Calculated properties

Crystal & Symmetry & Case & experiment & Theory & Remark & Result \\
\hline
orthorhombic KLaTi$_{2}$O$_{6}$ & Amm2 & - & - & MACE-MPA-0 (machine-learned potential) & - & volume 12.3 Å³/atom \\
tetragonal La$_{3}$FeAl$_{2}$O$_{9}$ & P4/mmm & - & - & DFT (PBEsol) & - & formation energy -3.12 eV/atom \\
monoclinic ordered WS$_{1.25}$Se$_{0.75}$ & Cm & Cm ordering, 35% unlike pairs & - & DFT (PBE) & doubtful: it includes the strain energy of another functional's geometry & energy relative to the Cm order with 50% unlike pairs 6.903 meV/atom \\
Hf3TiSi8 & C222 & +3% biaxial strain in the (001) plane, other dimensions held & - & PET-MAD-S 1.6 (machine-learned potential) & - & energy relative to the unstrained cell 26.41 meV/atom; mean in-plane stress, positive in tension 8.396 GPa \\
orthorhombic Y$_{3}$TaO$_{7}$ & C222$_{1}$ & (001) in-plane biaxial strain of -1.5% & unstrained Y3TaO7 (C2221): volume = 13.17 Å³/atom (diffraction) & DFT (PBEsol) & - & volume 12.9 Å³/atom \\
Ga3P2As & Imm2 & - & - & DFT (PBE) & - & volume 21.8 Å³/atom \\
trigonal W$_{2}$Mo$_{2}$S$_{7}$Se & P3m1 & - & - & PBE+D3(BJ) & - & elastic constant C13 11.22 GPa; elastic constant C33 66.78 GPa; elastic constant C44 21.70 GPa; Poisson's ratio (Hill average) 0.202 \\
cubic Ca$_{3}$BaO & Pm$\bar{3}$m & - & - & DFT (PBEsol) & without LO-TO splitting & highest zone-center phonon frequency 215 cm-1 \\
monoclinic ordered Si$_{0.5}$Ge$_{0.25}$Sn$_{0.25}$ & Cm & (001) in-plane biaxial strain of -1% & - & DFT (PBE) & - & volume 24.8 Å³/atom \\
cubic PtSe$_{2}$ & Pa$\bar{3}$ & - & PtSe2 (P-3m1): density = 9.53 g/cm³ & PBE+D3(BJ) & - & density 10.03 g/cm³; mean distance to the nearest neighbour 2.541 Å; lattice constant a 6.160 Å; shortest distance from Pt to another atom 2.541 Å \\
Al2CS & R3m & - & - & optB86b-vdW & without LO-TO splitting & highest zone-center phonon frequency 724 cm-1 \\
tetragonal IrCu & P4/mmm & - & - & DFT (PBE) & - & density of states within about 0.2 eV of the Fermi level 1.482 states/eV per atom; mean Fermi velocity 3.519 10⁵ m/s \\
Fe2IrPd & P4/mmm & -1.6% biaxial strain in the (001) plane & - & DFT (PBE) & - & lattice constant a 2.708 Å; lattice constant c 7.295 Å; density 12.74 g/cm³; mean distance to the nearest neighbour 2.621 Å; shortest distance from Pd to its first shell of neighbours 2.692 Å; longest distance from Pd to its first shell of neighbours 2.708 Å \\
AlBNSb & R3m & - & - & DFT (r2SCAN) & - & density 4.823 g/cm³; mean distance to the nearest neighbour 1.991 Å; lattice constant a 3.136 Å; lattice constant c 42.09 Å; mean distance from the Sb site to its first shell of neighbours 2.181 Å \\
orthorhombic ScPb$_{2}$NbO$_{6}$ & Pmm2 & - & - & DFT (PBE) & - & formation energy -2.29 eV/atom \\
tetragonal K$_{2}$PdF$_{4}$ & P4/mmm & - & - & PET-MAD-S 1.6 (machine-learned potential) & - & lowest optical phonon at the zone centre (negative if imaginary) 112.5 cm⁻¹ \\
ScBN2 & P4/mmm & at 6 GPa & - & SevenNet-0 (machine-learned potential) & without LO-TO splitting & highest zone-center phonon frequency 597 cm-1 \\
trigonal In$_{2}$AlP$_{2}$As & P3m1 & 1.5 GPa & - & HSE06@PBE & - & theoretical smallest direct gap 1.453 eV \\
Si & Ia-3 & at 3 GPa & - & DFT (r2SCAN) & - & lowest optical phonon at the zone centre (negative if imaginary) 173.1 cm⁻¹ \\
Ge5Si3 & P3m1 & - & - & GFN1-xTB (tight binding) & - & volume 23.3 Å³/atom \\
MoO$_{3}$ & - & isolated sheet, ε$_{yy}$ = +1%, other strain components zero, y in-plane and ⊥ shortest lattice vector & - & DFT (PBE) & - & ionization energy 8.57 eV \\
Nb2V2GeSi & P4mm & - & - & DFT (PBE) & doubtful: it includes the strain energy of another functional's geometry & formation energy -0.52 eV/atom \\
cubic NaAsF$_{6}$ & Fm$\bar{3}$m & - & - & PET-OMAD-S (machine-learned potential) & - & longitudinal speed of sound in a polycrystal 3.535 km/s; transverse speed of sound in a polycrystal 1.830 km/s; elastic Debye temperature 236.6 K \\
trigonal Cu$_{2}$CdSnO$_{4}$ & P$\bar{3}$m1 & 5 GPa & - & DFT (PBEsol) & - & density of states at the Fermi level 0.365 states/eV per atom; largest spin moment on one atom 0.161 μB \\